Calculated properties

[r2SCAN] GaAl2Sb3 (I-4m2) (remark: without LO-TO splitting): highest phonon wavenumber at q = 0 (without LO–TO splitting) = 340 cm⁻¹
[r²SCAN+rVV10] CdSnS2 (R3m), +1.5% uniaxial strain along [1-100]: conduction-band effective mass = 0.42 m0
[r2SCAN] CaVFeO4 (Pnma): magnetization M = 0.00 μB/atom
[r2SCAN] PbGe (P63mc), +1.5% biaxial strain in the (11-20) plane, other dimensions held: average nearest-neighbor distance = 2.762 Å, d_min(Pb–first shell) = 2.762 Å, distance from lead to the furthest atom in its first coordination sphere = 2.790 Å
[r2SCAN] Cr2Ga2GeO8 (No. 12): magnetization M = 0.46 μB/atom
[PBEsol] HfGeO4 (Cmmm): direction-averaged hole mass m_h (harmonic mean) = 1.682 m0, Hill-averaged shear modulus G_H = 110.8 GPa, Young's modulus (Voigt–Reuss–Hill average) = 284.6 GPa, Hill-averaged Poisson ratio = 0.284, polycrystalline P-wave velocity = 6.812 km/s
[PBEsol] antifluorite Be2C, uniaxial [110] strain of -1.5%: V/N = 6.6 Å³/atom [experiment: unstrained Be2C (Fm-3m): volume = 6.77 Å³/atom (diffraction)]
[PBE+D3(BJ)] VNb3S4Se4 (No. 164), -2% (0001) biaxial strain: length of lattice vector a = 3.276 Å, unit-cell edge length c = 23.82 Å, calculated density = 5.804 g/cc, average nearest-neighbor distance = 2.479 Å, d_min(Se–first shell) = 2.468 Å, distance from selenium to the furthest atom in its first coordination sphere = 2.583 Å